1. EuP₂O₄I (space group P4/mmm): HSE06 magnetic moment per atom 0.75 Bohr magnetons per atom
2. NiAs-type SnAu, uniaxially strained by +1% along [112̄0]: HSE12s (remark: doubtful: differences from other cells or methods may come from unequal k-meshes, smearings or other settings; without LO-TO splitting) ω_max(Γ) 158 1/cm
3. Pt₂SnS₂Se₄ (space group C2/m): r2SCAN+D3(BJ) mean Sn-site bond distance (CN = 6) 2.617 Å
4. Ir2InAl (space group P4/mmm): MS-PBEl formation energy per atom -0.49 eV per atom
5. Zr₅Ta₃ (space group P4/mmm), fixed Ta₃Nb₅ cell: PBEsol N(E) within ~0.2 eV of E_F 1.514 states/eV per atom
6. BaGaSi (space group P4/nmm): r2SCAN+D3(BJ) N(E) within ~0.4 eV of E_F 0.408 states/eV per atom
7. WSi5C6 (space group P3m1): PET-OMAD-S (machine-learned potential) single-crystal elastic constant C44 83.29 GPa, ν (Hill average) 0.266, longitudinal wave velocity of the polycrystalline aggregate 8.612 km s⁻¹, transverse sound velocity v_t of the polycrystalline aggregate 4.862 km s⁻¹, Debye temperature from elastic wave velocities 729.9 K
8. Sn₂Pt₃Sr (space group P6/mmm): PET-MAD-S 1.6 (machine-learned potential) (remark: without LO-TO splitting) ω_max(Γ) 208 1/cm
9. anti-CdI2-type dititanium monoxide, uniaxially strained by -2% along [11̄00]: OFR2 V/N 11.9 A^3/atom
10. Pb₅Sn₃Rh₄ (space group P4̄3m), +2.4% [110] uniaxial strain, lateral dimensions fixed: PBEsol strain energy per atom 4.677 meV atom⁻¹, uniaxial stress (tension positive) 2.727 GPa
11. ZrHfSe₂Te₂ (space group P3̄m1): vdW-DF3-opt1 N(E) within ~0.2 eV of E_F 0.264 states/eV per atom
12. VZrAs₂ (space group P6₃mc): AM05 (remark: not the ground state) magnetic moment per atom 0.35 Bohr magnetons per atom
13. AuSbSn (space group P4/nmm): PET-OMAD-S (machine-learned potential) (remark: doubtful: it relaxed to a cell whose proportions differ from the given one's by over 8%; without LO-TO splitting) ω_max(Γ) 133 1/cm
14. Li₂RbF₃ (space group Immm): mBEEF electron effective mass m* 0.61 mₑ
15. BiScS₃ (space group R3c), uniaxially strained by -1.6% along [11̄00]: r2SCAN (remark: without LO-TO splitting) ω_max(Γ) 343 1/cm
16. In₂GeTe (space group I4̄2d), +1.6% (001) biaxial strain: HSE06 theoretical direct gap E_g,dir 0.324 eV
17. AlCuMg (space group Imma): PBEsol B_0 89 GPa
18. YB2C2 (space group P4/mbm): r2SCAN N(E) within ~0.2 eV of E_F 0.173 states/eV per atom
19. alpha-PbO2-type calcium dichloride: B3PW91 theoretical E_gap 7.50 eV [experiment: CaCl2 (Pnnm): band gap = 10.5 eV (single crystal, XPS and quantum yield)]
20. MgAl2GeN4 (space group Pm): LDA (remark: doubtful: it includes the strain energy of another functional's geometry) formation energy per atom -1.21 eV per atom
21. PbFe₆Si (space group P4/mmm): PBEsol+DMFT largest local d moment surviving at long times in the paramagnet 2.371 Bohr magnetons, max. instantaneous d moment 2.611 Bohr magnetons
22. SnZnCuIr (space group I4̄m2): r2SCAN N(E) within ~0.2 eV of E_F 0.372 states/eV per atom, average Fermi velocity 4.934 10⁵ m/s
23. Al₄PAs₃ (space group P4̄m2): GFN1-xTB (tight binding) single-crystal elastic constant C44 40.31 GPa, ν (Hill average) 0.309, Vickers hardness (empirical model) 4.555 GPa, longitudinal wave velocity of the polycrystalline aggregate 5.580 km s⁻¹, transverse sound velocity v_t of the polycrystalline aggregate 2.935 km s⁻¹, Debye temperature from elastic wave velocities 351.1 K
24. AuIn2 (space group Fm-3m): SevenNet-0 (machine-learned potential) V/N 25.0 A^3/atom [experiment: volume = 22.91 Å³/atom (diffraction)]
25. Cd₂ZnBeSeTe₃ (space group Amm2): PBEsol+U V/N 27.6 A^3/atom
26. Sn₂CdAs₂ (space group R3̄m), shear strain of +3% between the [112̄0] and [11̄00] directions: SevenNet-0 (machine-learned potential) lowest zone-center optical phonon frequency (negative if imaginary) 35.76 1/cm
27. Sn₄Ge₃Si₃ (space group Imm2): MACE-MPA-0 (machine-learned potential) lowest zone-center optical phonon frequency (negative if imaginary) 38.86 1/cm
28. CdBe5S5Se (space group P3m1): optB86b-vdW electron effective mass m* 0.72 mₑ
29. Sn₂Zr (space group I4/mcm), fixed NbSn₂ cell: PBEsol lowest zone-center optical phonon frequency (negative if imaginary) 54.79 1/cm
30. Al₃MgSr (space group I4̄m2): PBEsol V/N 23.1 A^3/atom
31. Sn₆O (space group P3̄1m): LDA (remark: without LO-TO splitting) ω_max(Γ) 122 1/cm
32. Rh₃BaB₂ (space group P6/mmm): optB88-vdW formation energy per atom -0.45 eV per atom